CrLuB4 [Cmmm, no. 65] by PET-OMat-S (machine-learned potential) -> mean atomic volume 9.4 Å³/atom
InGa3N3Sb [Cm], -1.2% biaxial strain in the (001) plane by AM05 -> mean atomic volume 18.8 Å³/atom
SnLiNaF6 [P312, no. 149] by PBEsol -> mean atomic volume 12.3 Å³/atom
TaK3Se3Te [Cmc2_1, no. 36] by HSE06 -> mean atomic volume 35.3 Å³/atom
GaPt2PdSc4 [R-3m, no. 166] by HSE06 -> mean atomic volume 18.1 Å³/atom
FeRb3H6 [Fm-3m, no. 225] by r²SCAN -> mean atomic volume 15.8 Å³/atom
Ni3YB2 [P6/mmm, no. 191] by HSE06 -> mean atomic volume 11.0 Å³/atom
Hg5MgS2Te4 [P3m1, no. 156], (0001) in-plane biaxial strain of -1.2% by PBEsol+D3 -> mean atomic volume 29.2 Å³/atom
PtLa2As2 [P6_3/mmc, no. 194], (0001) in-plane biaxial strain of -1.5% by PET-OMAD-S (machine-learned potential) -> mean atomic volume 24.3 Å³/atom
V2MnPbK2O8 [P-3m1, no. 164] by r²SCAN -> mean atomic volume 14.3 Å³/atom
C20H10N4O2 [P-1, no. 2], at 4 GPa by r²SCAN+rVV10 -> mean atomic volume 8.4 Å³/atom [measured: C20H10N4O2 (P-1) at ambient pressure: volume 10.30 Å³/atom (296 K, diffraction)]
GaCoFe [P6_3/mmc, no. 194] by PBEsol -> mean atomic volume 11.6 Å³/atom